First-principles data

compound; space group; measured; functional; incompressibility [GPa]
W2Al; P4/nmm; -; r²SCAN; 230
orthorhombic ZnMo2O4; Pmma; -; r2SCAN+U; 172
α-WB; I41/amd; bulk modulus 381 GPa (powder, radial X-ray diffraction in a diamond anvil cell to 36 GPa); r²SCAN; 362
Na4Li3Ag2Mg3Te8; P3m1; -; r²SCAN; 26
hexagonal CaZr35; P-6m2; -; r²SCAN; 91
double perovskite Sr2DySbO6; -; -; r²SCAN; 147
rhombohedral Sc2TeSe2; R-3m; -; r2SCAN+rVV10; 34
triclinic MoB2O6; P-1; -; r²SCAN; 36
hexagonal Ti12In5C8; P-6m2; -; r²SCAN; 153
orthorhombic NiZrTe2; Pmna; -; r²SCAN; 26
triclinic RbBa16V7I48; P-1; -; r2SCAN+U+rVV10; 20
rhombohedral NaAcTe2; R-3m; -; r2SCAN+rVV10; 29
hexagonal Y5Si3; P6_3/mcm; -; r²SCAN; 75
tetragonal La4Ga2O; I4/mmm; -; r2SCAN+rVV10; 61
HfTi5C4; C2/m; -; r²SCAN; 180
rhombohedral La2MgNiO6; R-3; -; r²SCAN; 168
orthorhombic MnF2; Pbcn; MnF2 (P42/mnm): bulk modulus 86 GPa; r2SCAN+U; 81
cubic Nb6Ni8Sn9; F-43m; -; r²SCAN; 136
tetragonal Hf2IrHg; P4/nmm; -; r²SCAN; 131
monoclinic Sc3Ti4WN8; Cm; -; r²SCAN; 265
monoclinic Y2ScTiGe2; Cm; -; r²SCAN; 83
orthorhombic PdAlF7; C222_1; -; r²SCAN; 43
cubic Ba3SrGa2Sb2O12; Pn-3m; -; r²SCAN; 162
La2Ni2S; R-3m; -; PBEsol; 88
monoclinic Nd3TaN4; C2/c; -; r²SCAN; 161
triclinic Y7TiGeW7O32; P1; -; r2SCAN+U; 149
tetragonal CsLuO2; I-42d; -; r²SCAN; 45
monoclinic Li2Al2VO5; P2/c; -; r2SCAN+U; 164
monoclinic Hf3N4; C2/m; Hf3N4 (phase not stated): bulk modulus 227 GPa; r²SCAN; 208
LiV3O4; R-3m; -; r²SCAN; 153
BeGaAlO4; R-3; -; r²SCAN; 167
triclinic LiY7Ni7TiF40; P1; -; r2SCAN+U; 59